First-principles data

zinc-blende HgTe; optB88-vdW (remark: without LO-TO splitting); highest Γ-point phonon frequency: 100 cm^-1 [expt.: HgTe (zinc blende, F-43m): highest zone-centre phonon = 116 cm⁻¹ (film, 1.5 K, resonant Raman scattering)]
LiOH [P4/nmm, tetragonal]; LDA; heat of formation: -1.77 eV atom⁻¹ [expt.: formation enthalpy = -487.2 kJ/mol (tetragonal, 298 K)]
scheelite-type BaMoO4 [I4_1/a, tetragonal]; MS2; heat of formation: -2.60 eV atom⁻¹ [expt.: formation enthalpy = -1550 kJ/mol (scheelite, tetragonal, powder, 298.15 K, solution calorimetry)]
cubic BaSnO3 [Pm-3m]; PBEsol; heat of formation: -2.31 eV atom⁻¹